| Crystal | Symmetry | Case | Theory | Remark | Cell volume per atom [Å³ per atom] | measured |
|---|---|---|---|---|---|---|
| La₂AsTe | R-3m | +0.5% isotropic strain within the (11-20) plane | PET-OMat-S (machine-learned potential) | - | 32.0 | - |
| AgInSeTe | I212121 | - | DFT (r2SCAN) | - | 31.0 | - |
| Pb2Cd2S3Te | Cm | +0.8% uniaxial strain along [010] | DFT (LDA) | doubtful: it relaxed to a cell whose proportions differ from the given one's by over 8% | 23.9 | - |
| Hf2InS | R3m | - | PET-MAD-S 1.6 (machine-learned potential) | - | 19.8 | - |
| PbGaAlSe₄ | P4/nbm | - | PET-MAD-S 1.6 (machine-learned potential) | - | 26.6 | - |
| Ba₃MgTe₄ | Pm-3m | - | SCAN+rVV10 | - | 40.2 | - |
| ZrNbGe₂O₈ | Immm | at 5 gigapascals | r2SCAN+SOC | - | 10.6 | - |
| PbF₂ | Fm-3m | - | DFT (LDA) | - | 16.3 | volume 17.46 Å³/atom (diffraction) |